Simulation summary

monoclinic PbBi (C2/m), -0.5% uniaxial strain along [100] by PET-OMAD-S (machine-learned potential) (remark: doubtful: it relaxed to a cell whose proportions differ from the given one's by over 8%) -> atomic volume 32.9 Å³ per atom
orthorhombic KLaRu2O6 (Imm2) by MACE-MPA-0 (machine-learned potential) -> minimum optical phonon frequency ω_min at the Γ point (imaginary modes negative) -58.07 cm-1
orthorhombic LiFeNbO4 (Imma) by revPBE -> atomic volume 11.9 Å³ per atom
monoclinic HgPBr (Cm) by MACE-MPA-0 (machine-learned potential) (remark: doubtful: it includes the strain energy of another functional's geometry) -> heat of formation -0.05 eV atom⁻¹
InGa5P6 (Cm), +3% biaxial strain in the (001) plane by r2SCAN+D3(BJ)-ATM -> E_strained − E_unstrained 16.23 meV per atom, average of the two in-plane principal stresses (tension taken as positive) 4.040 GPa
rhombohedral InAlSn2O6 (R3), -1% biaxial strain in the (0001) plane by GGA-PBEsol -> directionally averaged hole effective mass (harmonic mean) 2.315 m0, E_strained − E_unstrained 2.262 meV per atom, average of the two in-plane principal stresses (tension taken as positive) -2.708 GPa
monoclinic Hg2ZnTe3 (C2), +2% biaxial strain in the (100) plane, other dimensions held by GGA-PBEsol -> nearest-neighbor distance averaged over all atoms 2.689 angstrom, minimum first-shell distance around Te 2.652 angstrom, longest Te–neighbour distance in the first coordination sphere 3.144 angstrom
monoclinic P4SeS5 (Cm), at 2 GPa by DFT-LDA -> atomic volume 17.3 Å³ per atom
orthorhombic RuTiS4 (Cmmm), at 2.5 GPa by r2SCAN+rVV10 -> DOS within ~0.2 eV of E_F 0.545 states/eV per atom
HfCoGa (P-62m) by DFT-LDA -> DOS within ~0.2 eV of E_F 0.673 states/eV per atom
orthorhombic SiO2 (C222_1) by HSE06@PBE -> calculated energy band gap 7.52 eV [experiment: SiO2 (quartz, P3121): band gap 9.0 eV (approximate)]
hexagonal InAlN2 (P-6m2), at 4 GPa by GGA-PBE -> m_e* 0.14 m0
trigonal MgSiN2 (P3m1), on the lattice of MgGeN2 by PET-OMat-S+D3(BJ) (machine-learned potential) -> single-crystal elastic constant C44 66.21 GPa
CdZn2O3 (I-4m2), -0.75% biaxial strain in the (001) plane by GGA-PBEsol -> atomic volume 13.1 Å³ per atom
monoclinic In2O3 (C2/m) by GGA-PBE (remark: without LO-TO splitting) -> highest optical phonon frequency at Γ 612 cm-1 [experiment: In2O3 (cubic bixbyite, Ia-3): highest zone-centre phonon 636.2 cm⁻¹ (single crystal, 10 K, Raman spectroscopy)]
hexagonal MoSSe (P-6m2), +2.25% shear strain between [11-20] and [1-100] by PBE+D3(BJ) -> m_e* 0.64 m0